With PBEsol, we obtain for HfMoN [I-4m2, no. 119] an average volume per atom of 13.1 Å3/atom.

With PET-MAD-S 1.6+D3(BJ) (machine-learned potential), we obtain for defect pyrochlore silver tantalate an average volume per atom of 14.0 Å3/atom. In the lab, AgTaO3 (R3c) shows a volume of 12.10 Å³/atom (diffraction).